Calculated properties

orthorhombic NbCrCSi (#25) by MACE-MPA-0 (machine-learned potential) => volume per atom 12.2 Å³ per atom
hexagonal LuSi$_2$ (#191), biaxially strained by +0.5% in the (0001) plane by MACE-MPA-0 (machine-learned potential) => volume per atom 17.7 Å³ per atom [observed: unstrained LuSi2 (P6/mmm): volume 16.31 Å³/atom (diffraction)]